{"formula": "iron niobium vanadium oxide FeNb2VO8", "sg": "Imm2", "xc": "PBE+U", "volume [Å³/atom]": 11.6}
{"formula": "tin indium niobium oxide Sn2InNbO6", "sg": "Amm2", "xc": "GGA-PBE", "density [g/cm³]": 5.917, "mean distance to the nearest neighbour [Å]": 2.010, "lattice constant a [Å]": 8.009, "lattice constant b [Å]": 6.092, "lattice constant c [Å]": 6.226, "mean distance from the Sn site to its 3 nearest neighbours [Å]": 2.259}
{"formula": "Te2O3Se3", "sg": "Cmm2", "case": "at 4 GPa", "xc": "GGA-PBE", "density of states within about 0.2 eV of the Fermi level [states/eV per atom]": 0.610}
{"formula": "CuAlCr4S8", "sg": "F-43m", "case": "+0.75% biaxial strain in the (001) plane", "xc": "CHGNet 0.3.0 (machine-learned potential)", "lowest optical phonon at the zone centre (negative if imaginary) [cm⁻¹]": 92.51}
{"formula": "PrMnSb", "sg": "Pnma", "xc": "GGA-PBE", "volume [Å³/atom]": 24.2}
{"formula": "ThIrZn", "sg": "P-62m", "xc": "GGA-PBEsol", "lowest optical phonon at the zone centre (negative if imaginary) [cm⁻¹]": 75.09}
{"formula": "hafnium tungsten oxide HfWO5", "sg": "Pmn21", "case": "(010) plane strained biaxially by +0.5%", "xc": "DFT-LDA", "longest distance from W to its first shell of neighbours [Å]": 2.072, "strain normal to the (010) plane [%]": -0.239}
{"formula": "MgCdZn4O6", "sg": "Cm", "case": "-0.8% uniaxial strain along [010]", "xc": "mBJ", "mean electron mass [m_e]": 0.36}
{"formula": "cubic CdF2", "case": "(001) plane strained biaxially by -2.4%", "experimental value": "unstrained CdF2 (Fm-3m): volume 13.03 Å³/atom (diffraction)", "xc": "MACE-MPA-0 (machine-learned potential)", "volume [Å³/atom]": 13.4}
{"formula": "copper gallium chloride CuGaCl4", "sg": "C2/m", "xc": "PBE+D3(BJ)", "mean electron mass [m_e]": 0.63}
{"formula": "SbGaAs2", "sg": "Cm", "xc": "MACE-MPA-0 (machine-learned potential)", "lowest optical phonon at the zone centre (negative if imaginary) [cm⁻¹]": 36.79}
{"formula": "Cu3TaAs2I2", "sg": "Cmm2", "xc": "GGA-PBEsol", "transverse speed of sound in a polycrystal [km/s]": 1.706, "elastic Debye temperature [K]": 195.1}